How well do first-principles methods describe M'-fergusonite ErTaO4?

### Volume
| source | value | notes |
|---|---|---|
| PET-OMat-S (machine-learned potential) | 12.37 Å³/atom | calculated |
| DFT (PBEsol) | 12.03 Å³/atom | calculated |
| DFT (r2SCAN) | 11.97 Å³/atom | calculated |
| lab | 12.17 Å³/atom | diffraction |